## PbHgTe2 (No. 115)
PET-OMat-S+D3(BJ) (machine-learned potential) results
formation energy: -0.06 eV per atom

## GeSi2O6 (C222), +1.5% uniaxial strain along [001]
PBEsol results
energy relative to the unstrained cell: 0.685 meV/atom
uniaxial stress, positive in tension: 1.045 GPa

## Ru2IrNi (P3m1)
PBE results
volume: 13.4 Å³ per atom

## ordered WS1.5Se0.5 (No. 44)
optB88-vdW results
calculated smallest direct gap: 1.389 eV

## Nb2TaCN2 (No. 187)
PW91 results
remark: doubtful: it includes the strain energy of another functional's geometry
formation energy: -1.04 eV per atom

## Cd3BeS2Se2 (No. 156), biaxially strained by +0.5% in the (11-20) plane
PBEsol results
mean electron effective mass: 0.12 electron masses

## LiSbO3 (R-3), -4.5% biaxial strain in the (11-20) plane
rev-vdW-DF2 results
calculated band gap: 2.82 eV

## FeMn2AsO7 (No. 8)
PBE+U results
lattice constant a: 6.105 Å
lattice constant b: 9.037 Å
lattice constant c: 5.140 Å
β of the conventional cell: 97.80 °

## SiO2 (No. 1)
Vashishta (force field) results
volume: 16.9 Å³ per atom
lab value: volume 14.74 Å³/atom (diffraction)

## CuVBr2F (No. 10), under an applied pressure of 5 GPa
r2SCAN results
lattice constant a: 3.948 Å
lattice constant b: 3.525 Å
lattice constant c: 6.958 Å
density: 5.208 g/cm³
mean distance to the nearest neighbour: 2.294 Å
shortest distance from Cu to its first shell of neighbours: 2.507 Å

## BiNaTe2 (No. 166)
PBE results
bulk modulus: 27 GPa

## InGaSSe (P-6m2)
PBE+D3(BJ) results
mean electron effective mass: 0.12 electron masses